When BaSe3 (P-421m) is measured, the volume is 28.15 Å³/atom (diffraction). When BaSe₃ (space group C2/m) is calculated with DFT-r2SCAN, the mean atomic volume is 29.5 Å3/atom. When Ta₆CSb (space group R3̄) is calculated with DFT-PBEsol, the B_0 is 208 GPa. When ordered In₀.₇₅Al₀.₂₅As₀.₇₅Sb₀.₂₅ (space group Pmm2) (2 GPa) is calculated with DFT-HSE06, the lowest zone-center optical phonon frequency (negative if imaginary) is 41.27 1/cm. When SrAgPd₂Ga (space group I4̄m2) is calculated with PET-OMAD-S (machine-learned potential), the mean atomic volume is 20.3 Å3/atom. We ran RS-DDH on KI₂ (space group C2/m) and found that its computed smallest direct gap is 3.324 eV. We ran vdW-DF-cx on MnCo2Pd (space group P4mm) and found that its computed VBM–CBM gap is 0.00 eV. When GaAl₂N₃ (space group P4/nmm) ((110) plane strained biaxially by +1.2%) is calculated with DFT-r2SCAN, the relative change in the (110) interplanar spacing is -0.982 %. Experiment gives unstrained Ti3Pt (Pm-3n) a volume of 15.91 Å³/atom (diffraction). We ran DFT-HSE06 on Ti₃Pt (space group Pm3̄n) ((111) plane strained biaxially by -2%) and found that its mean atomic volume is 15.5 Å3/atom. In experiments on SrV2O6 (Pnma), the volume is 12.49 Å³/atom (diffraction). We ran CHGNet 0.3.0 (machine-learned potential) on SrV₂O₆ (space group C2/m) and found that its mean atomic volume is 17.4 Å3/atom. We ran DFT-r2SCAN on Rh2AgZn3 (space group P4/mmm) and found that its electrical resistivity at 300 K is 6.0 uOhm cm. When Ta5W (space group P2/m) is calculated with optB88-vdW, the average DOS within approximately ±0.4 eV of the Fermi level is 1.150 states/eV per atom. When Al5As2Sb3 (space group R-3m) (-3% biaxial strain in the (11-20) plane) is calculated with optB86b-vdW (remark: doubtful), the E_strained − E_unstrained is 13.83 meV per atom. When Cu2CdHfSe2Te2 (space group Fmm2) (+0.5% biaxial strain in the (001) plane) is calculated with DFT-r2SCAN (remark: doubtful), the ε_s is 12.0. When TaCu3 (space group P4/mmm) is calculated with rSCAN, the computed VBM–CBM gap is 0.00 eV. When B20 CoSi (+3% strain applied along the [111] axis) is calculated with GFN1-xTB (tight binding), the lowest zone-center optical phonon frequency (negative if imaginary) is 157.9 1/cm. When YTiGe (space group P4/nmm) is calculated with WC, the computed VBM–CBM gap is 0.00 eV.